{"compound": "orthorhombic Cd2HgSSe3Zn", "space_group": "Pmm2", "system": "(001) in-plane biaxial strain of -2.4%", "method": "DFT (r2SCAN)", "cell volume per atom [Å^3/atom]": 25.9}
{"compound": "CuScSe2", "space_group": "I-42d", "method": "DFT (r2SCAN)", "cell volume per atom [Å^3/atom]": 24.2}
{"compound": "rhombohedral BaCaSe2", "space_group": "R-3m", "method": "PET-OMat-S+D3(BJ) (machine-learned potential)", "cell volume per atom [Å^3/atom]": 30.4}
{"compound": "orthorhombic As3Ga5N2", "space_group": "Imm2", "method": "MACE-MPA-0 (machine-learned potential)", "cell volume per atom [Å^3/atom]": 18.4}
{"compound": "γ-GeSe4Sr2", "system": "(001) in-plane biaxial strain of -1.5%", "method": "DFT (PBEsol)", "cell volume per atom [Å^3/atom]": 27.6, "measured": "unstrained GeSe4Sr2 (Ama2): volume = 28.70 Å³/atom (diffraction)"}
{"compound": "rhombohedral CaRh3SrZn", "space_group": "R3m", "method": "hybrid DFT (HSE06)", "cell volume per atom [Å^3/atom]": 18.4}
{"compound": "hexagonal C2GeSi", "space_group": "P-6m2", "method": "GFN1-xTB (tight binding)", "remark": "doubtful: it relaxed to a cell whose proportions differ from the given one's by over 8%", "cell volume per atom [Å^3/atom]": 18.2}
{"compound": "pyrite iridium(IV) oxide", "method": "PET-OMAD-S (machine-learned potential)", "cell volume per atom [Å^3/atom]": 9.5, "measured": "IrO2 (P42/mnm): volume = 10.68 Å³/atom (diffraction)"}
{"compound": "tetragonal InSn", "space_group": "P4/mmm", "method": "DFT (PBEsol)", "cell volume per atom [Å^3/atom]": 26.1}
{"compound": "orthorhombic HfO8Sn3", "space_group": "Cmmm", "method": "PET-OMAD-S (machine-learned potential)", "cell volume per atom [Å^3/atom]": 12.2}
{"compound": "Zr3S2Se4", "space_group": "P3m1", "method": "rVV10", "cell volume per atom [Å^3/atom]": 25.0}
{"compound": "hexagonal As2Mo3P", "space_group": "P-62c", "method": "rev-vdW-DF2", "cell volume per atom [Å^3/atom]": 15.6}
{"compound": "cubic Ag3Se4Ta", "space_group": "P-43m", "method": "DFT (r2SCAN)", "cell volume per atom [Å^3/atom]": 30.2}
{"compound": "Pd3Si", "space_group": "C2/m", "method": "hybrid DFT (HSE06)", "cell volume per atom [Å^3/atom]": 14.4}
{"compound": "cubic As3NY4", "space_group": "Pm-3m", "method": "vdW-DF2", "cell volume per atom [Å^3/atom]": 24.0}
{"compound": "tetragonal AgCdY2", "space_group": "P4/mmm", "method": "DFT (r2SCAN)", "cell volume per atom [Å^3/atom]": 25.0}